First-principles data

At the r2SCAN level, the (001) surface of NaLiS (Pnma) shows a surface energy of 0.5 J/m2. At the HSE06 level, B$_3$C$_3$Nd (Pm$\bar{3}$n) (remark: 4f levels left out) shows a calculated least direct gap of 2.26 eV and a calculated band gap with spin-orbit coupling of 0.95 eV. At the r2SCAN level, La$_2$O$_6$W (I4$_1$/acd) shows a volume of 15 Å³/atom. Measurements on La2O6W (Pmn21) find a volume of 15.04 Å³/atom (298 K, diffraction). At the r2SCAN level, C$_9$Sc$_2$Ti$_8$ (C2/m) shows a density of 4.54 g/cm³, an energy above competing phases of 10 meV/atom, a cohesive energy of 6.91 eV/atom and a states at Fermi level of 0.16 per eV per atom. At the r2SCAN+rVV10 level, the (001) surface of (CO2)(SO2F2) (Cmm2) shows a surface energy of 0.1 J/m2. According to HSE06, GeMnO$_4$ (Cmmm) has a calculated band gap of 2.2 eV. At the r2SCAN level, the (110) surface plane of B20 GaPt shows a work function of 4.8 eV. According to r2SCAN, the (110) surface plane of Mg$_2$N$_4$SiSn (I$\bar{4}$2m) (remark: may be polar) has a surface energy of 2.3 J/m2.